DFT results

With DFT-PBEsol, we obtain for a neutral vacancy on the Cr sublattice (VCr) (site 1 of 2) in rhombohedral Cr4SnSe8 (space group R-3m) (26-atom cell) a N(E) within ~0.4 eV of E_F of 0.483 states/eV per atom, a spin polarisation in the vicinity of the Fermi level of 48.81 %, a net spin magnetization integrated over the cell of 15.43 μ_B and a largest single-site spin moment (m_max) of 2.680 μ_B.
Calculations on cubic Rb2LiVF6 (space group Fm-3m) with MS-PBEl (remark: doubtful: the average over energy may be far from the value at the Fermi level itself, and can even change the other way) yield a N(E) within ~0.4 eV of E_F of 0.418 states/eV per atom.
With r2SCAN+SOC, we obtain for rhombohedral Ni6AgS8 (space group R-3) a N(E) within ~0.4 eV of E_F of 0.532 states/eV per atom.
With GAM, we obtain for Re substituting for Zn in Ag2ZnSiO4 (space group Pc) (1 in 4) (remark: doubtful: it includes the strain energy of another functional's geometry) a substitution energy of 4.60 eV.
With WC, we obtain for Cd2TaNbO7 (space group Cm) (remark: doubtful) a harmonic mean of the directional hole effective masses of 1.681 m_e.
With hybrid DFT (HSE06), we obtain for the (110) surface of HfGe2 (space group Cmcm) (7.3 Å film) a work function of 3.19 eV.
With G0W0+BSE, we obtain for β-tridymite SiO2 (space group P6_3/mmc) a binding energy of the lowest zero-momentum exciton of 1.510 eV and a real part of the complex refractive index at 589 nm with excitonic effects of 1.467. Experiment gives it a refractive index of 1.47 (tridymite, mean index, high-temperature form). Experiment gives SiO2 (α-quartz, P3121) an exciton binding energy of 0.6 eV (single crystal, approximate, absorption edge minus first exciton peak).
With vdW-DF2, we obtain for monoclinic K5H3F2 (space group C2/m) (remark: doubtful: it includes the strain energy of another functional's geometry) a ΔH_f of -1.44 eV per atom.
With DFT-PBEsol, we obtain for a substitutional Pd impurity (PdFe) in bcc Fe (6.25% Pd) a N(E) within ~0.4 eV of E_F of 0.955 states/eV per atom, a spin polarisation in the vicinity of the Fermi level of 13.69 %, a net spin magnetization integrated over the cell of 34.88 μ_B and a largest single-site spin moment (m_max) of 2.400 μ_B.
With DFT (r2SCAN), we obtain for a (010) slab of orthorhombic Sc2Pt4AlGe (space group Amm2) (5.3 Å film) a N(E) within ~0.2 eV of E_F of 0.507 states/eV per atom.
With DFT (LDA), we obtain for rhombohedral Zr3TiSe8 (space group R-3m) (remark: doubtful: it includes the strain energy of another functional's geometry) a ΔH_f of -1.31 eV per atom.
Calculations on a (001) slab of orthorhombic Ta6WMo5 (space group Immm) (20.3 Å film) with BEEF-vdW yield a N(E) within ~0.2 eV of E_F of 0.766 states/eV per atom.
Calculations on Mo substituting for Ga in wurtzite GaN (space group P63mc) (1 in 18) with r2SCAN+rVV10 (remark: doubtful: the moment doesn't fit the electron count, so bands are partly filled on this k-mesh) yield a net spin magnetization integrated over the cell of 1.518 μ_B and a largest single-site spin moment (m_max) of 0.899 μ_B.
With hybrid DFT (HSE06), we obtain for monoclinic RbVCl6 (space group C2/m) a calculated smallest direct gap of 1.949 eV.
Calculations on a substitutional P impurity at the S site (PS) (site 1 of 3) in monoclinic Pb2SSe (space group Pm) (1 in 12) with hybrid DFT (HSE06) yield a calculated maximum gap around the Fermi energy of 0.681 eV and a calculated HOMO-LUMO gap of 0.000 eV. Experiment gives undoped PbS0.5Se0.5 (alloy, Fm-3m) a band gap of 0.33 eV (300 K).
Calculations on a (010) slab of orthorhombic SrSiO3 (space group Pna2_1) (11.3 Å film) with DFT-PBEsol yield an electron affinity (EA) of 1.56 eV.